First-principles data

scheelite-type strontium molybdate(VI) (space group I41/a, No. 88); r2SCAN meta-GGA (remark: without LO-TO splitting); highest optical phonon frequency at Γ 902 cm-1; vs measured: highest zone-centre phonon = 888 cm⁻¹ (spontaneous Raman)